Formula; Space group; Method; K0 [GPa]; experimental value
Be₂BPN₄; No. 82; PBEsol; 267; -
C15 CaPt2; Fd-3m; r2SCAN; 148; -
θ-CuAl2; I4/mcm; r2SCAN; 114; bulk modulus 113.4 GPa (4.2 K, ultrasonic pulse-echo)
Sc6TiNb5O24; P-1; r2SCAN; 173; -
α-RhBi₄; -; r²SCAN+rVV10; 46; -
KNb₂O₅; No. 62; r2SCAN; 66; -
CeThO₄; No. 141; r²SCAN+rVV10; 199; -
NaSc3Ga4Hf2N10; R3m; r2SCAN; 173; -
CsBaAu₂Sb₂; No. 164; r²SCAN+rVV10; 40; -
Rb₃Y₁₈Sn₄Se₁₇; No. 12; PBEsol; 60; -
RuW17S36; Amm2; r²SCAN+rVV10; 59; -
Sc₅HfN₄; No. 12; r2SCAN; 152; -
Ca₇Bi₂S₁₀; No. 1; r2SCAN; 50; -
PrAl₂Si₂; No. 164; r2SCAN; 80; -
NiNbO₄; No. 12; r2SCAN; 171; -
cadmium hydroxyfluoride; No. 62; r²SCAN+rVV10; 59; -